Crystal & Symmetry & Case & expt. & Functional & Result \\
\hline
rhombohedral PoTe$_{3}$O$_{12}$ & R$\bar{3}$ & temperature: 300 & - & HSE06 & phonon thermal conductivity in the direction of highest conductivity at 300 K from HSE06 Boltzmann transport calculations 44.05 W/m·K; isotopically pure mean κ$_{L}$ at 300 K (HSE06, BTE) 36.26 W/m·K; relative contribution of four-phonon processes to the scattering of heat-carrying modes at 300 K, from the Boltzmann transport equation with HSE06 2.0 %; Λ$_{50}$ at 300 K (phonon BTE, HSE06) 116.7 nm; a-axis lattice thermal conductivity at 300 K (BTE, HSE06) 31.62 W/m·K; HSE06 phonon thermal conductivity in the b direction at 300 K from Boltzmann transport theory 31.62 W/m·K \\
orthorhombic RbSn$_{3}$Sb$_{3}$ & Pnma & - & - & HSE06 & formation energy per atom -0.20 eV per atom \\
monoclinic Cd$_{5}$P$_{2}$I$_{4}$ & Cm & - & - & DD-RSH-CAM with spin-orbit coupling & calculated electronic band gap 2.53 eV \\
hexagonal ScTaB$_{4}$ & P6/mmm & - & - & r2SCAN & ρ 7.90 g/cm³; formation energy ΔE$_{cp}$ relative to the most competing phases 11 meV atom⁻¹; atomization energy per atom 7.03 eV per atom; DOS(E$_{F}$) 0.13 per eV per atom \\
cubic HfTi$_{3}$N$_{4}$ & Pm$\bar{3}$m & - & - & r2SCAN & shear elastic modulus 190 GPa; elastic modulus (E) 467 GPa \\
Mg3VS4 & I4/mmm & - & - & r2SCAN+rVV10 & shear elastic modulus 60 GPa; elastic modulus (E) 146 GPa \\
rhombohedral Y$_{2}$O$_{3}$ & R$\bar{3}$c & - & Y2O3 (Ia-3): band gap = 5.6 eV (approximate value) & HSE06 & calculated electronic band gap 6.05 eV \\
rhombohedral Sb$_{2}$S$_{3}$ & R$\bar{3}$m & - & Sb2S3 (Pnma): volume = 24.37 Å³/atom (diffraction) & r2SCAN+D4 & mean atomic volume 24.5 Å3/atom \\
monoclinic La$_{2}$NiMnO$_{6}$ & P2$_{1}$/c & gap: own, wavelength: 413, thickness: 200 & - & r2SCAN+U with independent particles and r2SCAN+U's gap & polarization anisotropy of the absorption onset 0.02 eV; α at λ = 413 nm 25.50 per μm; theoretical maximum solar cell efficiency for a film 200 nm thick 10.4 %; ion-clamped dielectric constant within the independent-particle approximation (IPA) 6.43 \\
SrF2 & P63/mmc & - & SrF2 (Fm-3m): volume = 16.26 Å³/atom (diffraction) & HSE06+D3 & mean atomic volume 16.0 Å3/atom \\
orthorhombic LiCaMg$_{4}$Pd & Cmcm & - & - & PBEsol & bulk modulus B 38 GPa \\
BaSrBiInO6 & P21 & - & - & HSE06 & calculated E$_{g}$ (direct) 1.84 eV \\
orthorhombic Ra$_{2}$PbTiO$_{6}$ & Amm2 & - & - & G0W0@r2SCAN & electron energy at the onset of rapid impact ionization from G0W0 10.0 eV; one-shot GW band gap adopted for the impact-ionization rate calculation 1.71 eV; onset energy of fast impact ionization for holes (G0W0) 3.3 eV; G_0W_0 lifetime τ$_{e}$ at E − E$_{CBM}$ = 15 eV 2.18 fs \\
orthorhombic TiSnO$_{4}$ & Cmm2 & - & - & r2SCAN & shear elastic modulus 102 GPa; elastic modulus (E) 259 GPa \\
chalcopyrite BeGeN$_{2}$ & - & (110) surface plane & - & r2SCAN+rVV10 & ionization potential (IP) 6.22 eV \\
orthorhombic Sb$_{2}$TeS$_{2}$ & Pnma & - & - & r2SCAN+D4 & mean atomic volume 29.7 Å3/atom \\
hexagonal LiBaP & P6$_{3}$/mmc & - & - & HSE06 with spin-orbit coupling where it matters, at 300 K & n-type DOS effective mass m$_{d}$* at the HSE06 level 1.27 m₀ \\
tetragonal Ca$_{3}$Mg$_{6}$Si$_{5}$ & P4mm & - & - & r2SCAN & ρ 2.17 g/cm³; atomization energy per atom 3.21 eV per atom; DOS(E$_{F}$) 0.124 per eV per atom \\
monoclinic CsSb$_{2}$Se$_{4}$ & C2/m & - & - & r2SCAN & calculated electronic band gap 0.57 eV \\
hexagonal perovskite Ba$_{5}$Nb$_{4}$O$_{15}$ & - & - & - & r2SCAN & maximum zone-center phonon frequency without the nonanalytic correction 849 1/cm; frequency of the most intense Raman mode in the 120–400 cm⁻¹ range 303 1/cm; Raman efficiency of the most intense line between 120 and 400 cm⁻¹ 245.1 10⁻⁹ per cm and steradian; Raman area ratio A$_{peak}$/A$_{total}$ (strongest peak within 120–400 cm⁻¹ over full spectrum) 17 %; total Raman efficiency S$_{tot}$ in the 120–400 cm⁻¹ window without LO lines 384.4 10⁻⁹ per cm and steradian \\
cubic SiPF$_{7}$ & P2$_{1}$3 & - & - & r2SCAN+rVV10 & mean atomic volume 14.4 Å3/atom \\
Ba4Al8O15 & P6322 & - & - & r2SCAN & ρ 4.07 g/cm³; formation energy ΔE$_{cp}$ relative to the most competing phases 26 meV atom⁻¹; atomization energy per atom 6.16 eV per atom \\
ilmenite CdTiO$_{3}$ & - & - & - & r2SCANh, of the electrons alone, at long wavelengths & optical birefringence 0.154; optical refractive index 2.204 \\
rhombohedral BiCuTe$_{2}$ & R3m & - & - & PBEsol & magnetic moment 0.00 μ_B/atom \\
cubic ZnBe$_{3}$Te$_{4}$ & P$\bar{4}$3m & - & - & r2SCAN & maximum directional lattice thermal conductivity at 300 K from the Boltzmann transport equation with r2SCAN 24.36 W/m·K \\
monoclinic CoNiSi & C2/m & - & - & r2SCAN & bulk modulus B 209 GPa \\
chalcopyrite LiGaTe$_{2}$ & I$\bar{4}$2d & (110) surface plane & - & r2SCAN+rVV10 & specific surface energy 0.44 J m-2 \\
orthorhombic FeNiPtCu & Pmmm & - & - & r2SCAN & magnetic moment 1.11 μ_B/atom \\
Sc3GaN & Pm-3m & - & - & r2SCAN & shear elastic modulus 95 GPa; elastic modulus (E) 225 GPa \\
Zr3NbNi2 & Fd-3m & - & - & r2SCAN & magnetic moment 0.00 μ_B/atom \\
tetragonal ThC$_{2}$ & I4/mmm & - & ThC2 (monoclinic, C2/c): density = 8.96 g/cm³, cohesive energy = 7.35 eV per atom (atomization energy from thermochemical data at 298 K) & r2SCAN & ρ 9.19 g/cm³; formation energy ΔE$_{cp}$ relative to the most competing phases 37 meV atom⁻¹; atomization energy per atom 7.41 eV per atom; DOS(E$_{F}$) 0.43 per eV per atom \\
tetragonal In$_{4}$GaP$_{5}$ & I$\bar{4}$m2 & - & - & ensemble Monte Carlo (on r2SCAN's valleys corrected by HSE06) & relative decrease in electron velocity between the peak-velocity field and twice that field 35 %; electron peak velocity v$_{peak}$ 2.33 10⁷ cm/s; field strength at which the electron drift velocity rises to 90% of its maximum 8.8 kV/cm; electron mobility parallel to the electric field (Monte Carlo) 4400 cm² V⁻¹ s⁻¹; electric field at peak electron drift velocity 12 kV/cm; average carrier energy for electrons under a 100 kV/cm applied field 0.696 eV \\